{"compound": "Rb3ErO3", "space_group": "C2/m", "method": "r2SCAN+rVV10", "volume [Å³/atom]": 23.0}
{"compound": "orthorhombic Sc2Co3Si5", "space_group": "Ibam, No. 72", "method": "DFT (r2SCAN)", "volume [Å³/atom]": 13.6}
{"compound": "tetragonal La4Sb2Te", "space_group": "I4/mmm, No. 139", "method": "r2SCAN+rVV10", "volume [Å³/atom]": 33.6}
{"compound": "orthorhombic Sc2HfN3", "space_group": "Immm, No. 71", "method": "DFT (r2SCAN)", "volume [Å³/atom]": 11.4}
{"compound": "orthorhombic LiYB", "space_group": "Cmcm, No. 63", "method": "DFT (r2SCAN)", "volume [Å³/atom]": 19.2}
{"compound": "orthorhombic K2Mg3SiP4", "space_group": "Ibam, No. 72", "method": "DFT (r2SCAN)", "volume [Å³/atom]": 24.3}
{"compound": "tetragonal GdCuAl3", "space_group": "I4mm, No. 107", "method": "DFT (r2SCAN)", "volume [Å³/atom]": 18.2}
{"compound": "orthorhombic TiSnTe4", "space_group": "Cmc2_1, No. 36", "method": "HSE06+D3", "volume [Å³/atom]": 27.4}
{"compound": "Zr3NiO", "space_group": "Cmcm", "method": "DFT (r2SCAN)", "volume [Å³/atom]": 16.0}
{"compound": "γ-TeO2", "space_group": "P212121", "method": "DFT (r2SCAN)", "volume [Å³/atom]": 15.8, "experiment": "volume 15.23 Å³/atom (diffraction)"}
{"compound": "K2HfF6", "space_group": "C2/c", "method": "r2SCAN0", "volume [Å³/atom]": 14.1}
{"compound": "tetragonal SrSmCoO4", "space_group": "I4mm, No. 107", "method": "r2SCANh", "volume [Å³/atom]": 12.0}
{"compound": "D019 Fe3Ga", "space_group": "P6_3/mmc, No. 194", "method": "DFT (r2SCAN)", "volume [Å³/atom]": 12.1, "experiment": "Fe3Ga (Pm-3m): volume 12.45 Å³/atom (diffraction)"}
{"compound": "monoclinic Hf2IrGe", "space_group": "P2_1/m, No. 11", "method": "DFT (r2SCAN)", "volume [Å³/atom]": 18.8}
{"compound": "hexagonal CaAl2P2", "space_group": "P6_3/mmc, No. 194", "method": "r2SCAN+rVV10", "volume [Å³/atom]": 21.1}
{"compound": "CeMg4Rh2", "space_group": "P42/mnm", "method": "DFT (r2SCAN)", "volume [Å³/atom]": 20.7}
{"compound": "orthorhombic Sr2Cu5Al5", "space_group": "Cmmm, No. 65", "method": "DFT (r2SCAN)", "volume [Å³/atom]": 17.5}
{"compound": "monoclinic Sr2P2Se6", "space_group": "P2_1/c, No. 14", "method": "r2SCAN+rVV10", "volume [Å³/atom]": 26.7, "experiment": "volume 26.68 Å³/atom (diffraction)"}
{"compound": "alpha-Na2PtO3", "space_group": "C2/c, No. 15", "method": "DFT (r2SCAN)", "volume [Å³/atom]": 11.2, "experiment": "volume 11.23 Å³/atom (diffraction)"}
{"compound": "hexagonal SrIr6B4", "space_group": "P6/mmm, No. 191", "method": "DFT (r2SCAN)", "volume [Å³/atom]": 14.4}
{"compound": "cadmium thiochromite thiospinel", "method": "DFT (r2SCAN)", "volume [Å³/atom]": 19.4, "experiment": "volume 19.05 Å³/atom (diffraction)"}
{"compound": "monoclinic Ge3WO6", "space_group": "C2/c, No. 15", "method": "r2SCAN+rVV10", "volume [Å³/atom]": 15.2}
{"compound": "tetragonal CaSiP2", "space_group": "I-42d, No. 122", "method": "r2SCAN+rVV10", "volume [Å³/atom]": 21.3}
{"compound": "tetragonal Cu3SiTe4", "space_group": "I-42m, No. 121", "method": "r2SCAN+rVV10", "volume [Å³/atom]": 25.2}
{"compound": "orthorhombic lithium manganese dioxide", "method": "r2SCAN+U", "volume [Å³/atom]": 9.2, "experiment": "volume 9.24 Å³/atom (diffraction)"}
{"compound": "monoclinic IrSbSe4", "space_group": "P2_1/c, No. 14", "method": "r2SCAN+rVV10", "volume [Å³/atom]": 23.6}
{"compound": "orthorhombic SrLaCuS3", "space_group": "Pnma, No. 62", "method": "hybrid DFT (HSE06)", "volume [Å³/atom]": 22.4}
{"compound": "Ga4C3", "space_group": "R-3m", "method": "DFT (r2SCAN)", "volume [Å³/atom]": 12.3}
{"compound": "monoclinic Cs6RbP", "space_group": "C2/c, No. 15", "method": "DFT (r2SCAN)", "volume [Å³/atom]": 97.8}
{"compound": "wurtzite gallium monoarsenide", "space_group": "P6_3mc, No. 186", "method": "hybrid DFT (HSE06)", "volume [Å³/atom]": 22.9, "experiment": "GaAs (F-43m): volume 22.59 Å³/atom (diffraction)"}
{"compound": "triclinic SrV2(P2O7)2", "space_group": "P-1, No. 2", "method": "r2SCAN+U", "volume [Å³/atom]": 12.3}
{"compound": "rhombohedral Sc3ReO", "space_group": "R-3c, No. 167", "method": "DFT (r2SCAN)", "volume [Å³/atom]": 16.1}